When PdAuZn in Cm (under biaxial strain of -2.25% in the (001) plane) is calculated with r2SCAN meta-GGA, the longest Zn–neighbour distance in the first coordination sphere is 3.075 Å and the strain perpendicular to the (001) plane is 2.950 %.
When Cd3IrAu2 in P4/mmm is calculated with DFT (PBEsol), the c-axis resistivity–mean free path product is 11.83 10⁻¹⁶ Ω m².
We ran HSE06 hybrid DFT on RuPSe in P21/c (under biaxial strain of +2.25% in the (001) plane) and found that its computed direct band gap is 1.527 eV, its energy difference ΔE with respect to the unstrained lattice is 20.58 meV atom⁻¹ and its average in-plane stress (tensile positive) is 8.753 GPa.
When zinc silicate in P-3m1 is calculated with rigid-ion Morse (force field), the volume per atom is 10.4 Å^3/atom. When Zn2SiO4 (R-3) is measured, the volume is 12.46 Å³/atom (diffraction).